Benchmark for K4Ti2(O2)2F8·H2O (C2/c)

### Volume
| source | value | notes |
|---|---|---|
| r2SCAN+rVV10 | 14.06 Å³/atom | calculated |
| DFT (r2SCAN) | 14.53 Å³/atom | calculated |
| expt. | 14.40 Å³/atom | diffraction |